First-principles data

formula & symmetry & theory & volume [Å³/atom] & lab value \\
\hline
2H-LiNbS2 & P63/mmc & PBEsol & 15.4 & volume = 15.49 Å³/atom (diffraction) \\
AuLi2AsTe4 & P-42m & PBEsol & 29.7 & - \\